DFT results

Task: estimate the DFT-LDA result for trigonal ordered Zr0.5Ti0.5O2 [#164].
Answer: E_f -3.3 eV per atom
Experimentally, ZrTiO4 (orthorhombic alpha-PbO2 type, disordered, Pbcn) has a formation enthalpy of -2015 kJ/mol (powder, 298 K, oxide-melt solution calorimetry with tabulated oxide enthalpies).

Q: What does PET-OMat-S+D3(BJ) (machine-learned potential) give for MgMnTe2 [P3m1] (remark: not the ground state)?
A: The E_f is -0.4 eV per atom.

Task: estimate the DFT (PBEsol) result for tetragonal MgTiO3 [#99] (remark: doubtful).
Answer: directional harmonic mean hole mass ⟨1/mh*⟩⁻¹ 1.390 m_0

Task: estimate the PET-OMat-S+D3(BJ) (machine-learned potential) result for In5PAs4 [I-4m2] (+1.5% biaxial strain in the (001) plane).
Answer: atomic volume 28 Å³ per atom

Q: What does RPBE give for orthorhombic Ga2AlPAs2 [#44]?
A: The calculated band gap Eg is 1.0 eV.

Q: What does GW (G0W0@PBEsol) give for half-Heusler HfPtSn?
A: The calculated Eg^dir is 2.466 eV.

Task: estimate the SevenNet-0 (machine-learned potential) result for cubic Ti3AlB [#221] (-2.4% uniaxial strain along [110]).
Answer: atomic volume 15 Å³ per atom

Task: estimate the DFT (PBEsol) result for cubic KTaO3 (remark: doubtful).
Answer: ε(0) 265
Experiment gives KTaO3 (Pm-3m) a static permittivity of 239 (298 K).